First-principles data

Compound & Space group & Theory & Remark & Result & experimental value \\
\hline
PtAg & P-6m2 & r2SCAN & - & Fermi-level DOS projected onto Pt 5d orbitals (per eV per Pt atom) 0.54; Fermi-level DOS projected onto Ag 4d orbitals (per eV per Ag atom) 0.038 & - \\
CuF3 & P6322 & r2SCAN & - & me* (DOS) 8.8 m₀; effective density of states at the conduction band edge at 300 K 6.6e+20 cm^-3; spacing of the two lowest conduction bands in the spin channel of the CBM 0.05 eV; effective mass (holes) 3.0 m₀; valence-band density-of-states effective mass 4.8 m₀; effective density of states in the valence band at 300 K 2.6e+20 cm^-3 & - \\
Cs3Cr2O8H & C2/m, No. 12 & r2SCAN & - & me* (DOS) 3.9 m₀; effective density of states at the conduction band edge at 300 K 1.9e+20 cm^-3; energy separation to the next conduction band 0.22 eV; effective mass (holes) 12 m₀; valence-band density-of-states effective mass 20 m₀; effective density of states in the valence band at 300 K 2.2e+21 cm^-3 & - \\
Sr2MnSnCl8 & P2/m, No. 10 & r²SCAN+U+rVV10 & - & magnitude of CQ(Mn) 8.42 MHz; highest nuclear quadrupole resonance frequency of manganese 2.46 MHz; main component Vzz of the EFG tensor at Sn 4.64 ×10²¹ V/m²; quadrupole asymmetry parameter for tin 0.12 & - \\
Fr3Na2F5 & I4/mmm, No. 139 & r2SCAN & - & calculated direct band gap 5.71 eV; calculated band gap with SOC 5.27 eV; calculated smallest direct gap including spin–orbit coupling (SOC) 5.48 eV & - \\
V2WBr12 & C2/m, No. 12 & r²SCAN+U+rVV10 & - & rate of change of the band gap with pressure -76.1 meV/GPa; calculated bandgap volume deformation potential αV 1.28 eV; calculated direct-gap volume deformation potential aV 1.38 eV; logarithmic derivative of the magnetic moment with respect to volume 0.05; bulk modulus (K) 16.8 GPa & - \\
Hg3HfTe2F6 & P-3m1 & r²SCAN+rVV10 & - & electron mass m* in the basal (ab) plane 0.53 m₀; effective electron mass in the c direction 0.87 m₀ & - \\
Ca2Ag3Au & Cm & r2SCAN & - & Fermi-level DOS projected onto Ca 3d orbitals (per eV per Ca atom) 0.32; Fermi-level DOS projected onto Ag 4d orbitals (per eV per Ag atom) 0.026; Fermi-level DOS projected onto Au 5d orbitals (per eV per Au atom) 0.041 & - \\
AgAlTeS & I212121, No. 24 & r²SCAN+rVV10 & - & ρ 4.85 g/cm3 & - \\
Sr6N3Br2F & P-3m1, No. 164 & r2SCAN & - & mh (∥ ab) 11 m₀ & - \\
HgCrSeO6 & C2, No. 5 & r2SCAN & - & mean atomic volume 11.6 A^3/atom & - \\
Eu2O2(CN2) & P-3m1 & r2SCAN & - & density of states at the Fermi level 0.24 per eV per atom & - \\
La4CoSnBi & Cmcm, No. 63 & r2SCAN & - & interband ε2 at 0.5 eV 41; interband ε2 at 0.75 eV 23; interband ε2 at 1 eV 19; interband ε2 at 1.25 eV 18; interband ε2 at 1.5 eV 19; interband ε2 at 2 eV 16 & - \\
Li2PaRuO6 & R-3, No. 148 & r2SCAN & - & energy above the hull (EAH) 47 meV per atom; cohesive energy 5.69 eV atom⁻¹; ρ 6.42 g/cm3; formation energy E_f calculated with spin–orbit coupling (SOC) -2.421 eV atom⁻¹ & - \\
SrPt3Si & C2/m, No. 12 & r2SCAN & - & interband ε2 at 3 eV 12; interband ε2 at 5 eV 5.5 & - \\
NbSe2Br2 & C2/m, No. 12 & r²SCAN with spin–orbit coupling & - & spin-splitting energy ΔE (VB) 0.00 meV; spin-splitting parameter α of the valence band 0.00 eV Å; spin splitting ΔCB 0.00 meV; conduction band spin splitting parameter αc 0.00 eV Å & - \\
Li4TiSe4 & I-42m, No. 121 & r2SCAN & - & energy separation ΔE to the next valence band 0.00 eV & - \\
Ho3Co2Ge4 & C2/m, No. 12 & r2SCAN & metallic, and in good metals electrons carry most of the heat & ratio of bulk to shear moduli (K/G) 1.64; speed of sound (longitudinal) 4.51 km/s; transverse wave speed cT 2.61 km/s; mean acoustic wave velocity 2.90 km/s; Debye temperature 327 K; theoretical minimum κL 0.78 W/m·K & - \\
ZrAl2Si & Cmcm & r2SCAN & - & maximum ρλ over the transport axes 33.8 ×10⁻¹⁶ Ω m² & - \\
Li2MnGeBr6 & R3, No. 146 & r²SCAN+U+rVV10 & - & formation energy -1.21 eV atom⁻¹ & - \\
K2Mg3SiP4 & C222 & r2SCAN & - & mean net atomic charge of K from Bader analysis 0.83 e; mean net atomic charge of Mg from Bader analysis 1.61 e; mean net atomic charge of Si from Bader analysis 1.64 e; mean net atomic charge of P from Bader analysis -2.03 e & - \\
Ta2Ru3Pd3 & Pmmm, No. 47 & r2SCAN & - & C11 396 GPa; C12 179 GPa; C13 219 GPa; C22 400 GPa; C23 209 GPa; C33 379 GPa & - \\
Bi2NiRhO6 & P21/c, No. 14 & HSE06 & - & calculated energy band gap 0.38 eV & - \\
Cu2SnS3 (dicopper tin trisulfide) & Fdd2, No. 43 & r2SCAN & - & mean atomic volume 20.0 A^3/atom & Cu2SnS3 (Cc): volume = 20.11 Å³/atom (diffraction) \\
Mg12InGa6 & R-3 & r2SCAN & - & CIELAB lightness 94; a* value 0.00; color parameter b* 0.00; metric chroma C*ab 0.00 & - \\
Ba4BiS2 & Cmcm, No. 63 & r²SCAN+rVV10 & - & magnetic moment 0.14 μB/atom & - \\
Ti6Sn2O & I4/mmm, No. 139 & r2SCAN & - & mean net atomic charge of Ti from Bader analysis 0.82 e; mean net atomic charge of Sn from Bader analysis -1.70 e; mean net atomic charge of O from Bader analysis -1.53 e & - \\
C17H15N3 & P-1, No. 2 & r²SCAN+rVV10 shifted to the HSE06 gap & - & n at 589 nm along the indicatrix axis 37° from the crystallographic c axis 1.58; n(589 nm) at 19° from the a axis 2.15; index of refraction at 589 nm along a principal axis tilted 47° from b 2.20 & - \\
BaAgZnIn2 & Imm2 & r2SCAN & - & reflectance at a wavelength of 450 nm 55 %; reflectance at a wavelength of 550 nm 60 %; reflectance at a wavelength of 633 nm 60 %; reflectance at a wavelength of 650 nm 59 % & - \\
CuAsSe & Pnma, No. 62 & r2SCAN & - & C11 123 GPa; C12 42.4 GPa; C13 51.6 GPa; C22 93.6 GPa; C23 60.1 GPa; C33 92.6 GPa & - \\
CaHf2Ni9 & R-3m, No. 166 & r2SCAN & - & per-atom electron population of the occupied Hf(5d) states 3.1; occupied Hf 5d band center relative to the Fermi level -2.94 eV; per-atom electron population of the occupied Ni(3d) states 8.9; occupied Ni 3d band center relative to the Fermi level -2.08 eV & - \\
Mg4Pt7Si6 & Im-3m, No. 229 & r2SCAN & - & Fermi-level DOS projected onto Pt 5d orbitals (per eV per Pt atom) 0.12; Fermi-level DOS projected onto Si 3p orbitals (per eV per Si atom) 0.10 & - \\